Computed values

MnFe2Si [Fm-3m], +0.75% uniaxial strain along [001]
functional: r2SCAN+SOC
calculated energy gap: 0.0 eV

Ti3Ta6MoW2 [Immm]
functional: r²SCAN
calculated energy gap: 0.0 eV

In2Ga2BN5 [Imm2]
functional: MACE-MPA-0 (machine-learned potential)
volume: 12 A^3/atom

AlGaS3 [Cc], +0.5% axial strain in the [001] direction
functional: r²SCAN
lowest Γ-point phonon frequency excluding acoustic modes (imaginary reported as negative): 83.28 1/cm
average high-frequency dielectric constant: 4.943
long-wavelength refractive index n_∞ averaged over polarisation directions: 2.223

InNiY2 [P4/mmm]
functional: GGA-PBEsol
formation energy from the elements: -0.5 eV atom⁻¹

Cu4RhMo [F-43m]
functional: LDA
volume: 12 A^3/atom

ordered AgBr0.75I0.25 [Pm-3m]
functional: LDA
formation energy from the elements: -0.4 eV atom⁻¹

ZrSrO2Te [P4mm]
functional: LDA
formation energy from the elements: -2.8 eV atom⁻¹

SnVTi2 [P4/mmm], at the lattice parameters of Ti2TaSn
functional: r²SCAN
room-temperature resistivity: 63 μΩ-cm

Pd2PtIn [P4/mmm]
functional: optB88-vdW
electronic density of states near the Fermi level (within about 0.2 eV): 0.822 states/eV per atom
⟨v_F⟩: 3.535 10⁵ m/s

yttrium hypocarbide electride, shear strain of +3% between the [11-20] and [1-100] directions
functional: HSE
remark: without LO-TO splitting
maximum zone-center phonon frequency (no LO-TO splitting): 405 1/cm

Sr2Ba2AsSe2I [P2/m]
functional: PET-OMat-S+D3(BJ) (machine-learned potential)
incompressibility: 35 GPa

T′-phase lanthanum copper oxide, +2% isotropic strain within the (001) plane
functional: r²SCAN
lattice parameter a: 4.071 Å
cell length c: 12.47 Å
D_calc: 6.515 g/cc
mean nearest-neighbour distance: 2.239 Å
shortest Cu–X distance (X in the first shell): 2.036 Å
largest Cu–ligand distance in the first coordination shell: 2.036 Å
observed: unstrained La2CuO4 (Cmce): density = 7.03 g/cm³ (single crystal, annealed in N2); unstrained La2CuO4 (K2NiF4 type, I4/mmm): a = 3.77, c = 13.25 Å

ε-InSe [P-6m2], +1.5% uniaxial strain along [11-20]
functional: vdW-DF3-opt2
remark: doubtful: the gap is so narrow that the bands may be crossed or inverted
calculated energy gap: 0.0 eV
observed: unstrained InSe (P-6m2): band gap = 1.31 eV (4 K, near-band-edge photoluminescence peak)

Pb2SiGe2C [P3m1]
functional: r²SCAN
D_calc: 7.001 g/cc
mean nearest-neighbour distance: 2.355 Å
lattice parameter a: 4.026 Å
cell length c: 10.14 Å
average distance from Ge to its 4 nearest neighbors: 2.500 Å
average distance from C to its 4 nearest neighbors: 2.318 Å

InGaAl4P2Bi4 [Cm]
functional: GGA-PBEsol
volume: 28 A^3/atom

cubic antiperovskite Mg3NSb, under 6 GPa
functional: PET-OMat-S (machine-learned potential)
lattice thermal conductivity at 300 K, averaged over x, y and z: 9.552 W/mK
mean κ_lat of the monoisotopic crystal at T = 300 K: 9.876 W/mK

Cu3Hf2Sc [P4/mmm], at the lattice parameters of ScHf2Rh3
functional: HISS
electronic density of states near the Fermi level (within about 0.2 eV): 0.734 states/eV per atom

Au2BaSiTe3Se [P1]
functional: GGA-PBEsol
formation energy from the elements: -0.5 eV atom⁻¹

NiCoIrTa [I-4m2]
functional: r²SCAN
formation energy from the elements: -0.3 eV atom⁻¹

Ir2SbAsSe2 [P21]
functional: LDA
reciprocal of the direction-averaged inverse hole effective mass: 0.418 m₀

NiPtMoV [Pmmm]
functional: HSE
electronic density of states near the Fermi level (within about 0.2 eV): 0.641 states/eV per atom
⟨v_F⟩: 3.758 10⁵ m/s

IrAgNiCo [Pmm2]
functional: r²SCAN
volume: 14 A^3/atom

Ga2LaGe2 [I4/mmm]
functional: LDA
remark: doubtful: it includes the strain energy of another functional's geometry
formation energy from the elements: -0.4 eV atom⁻¹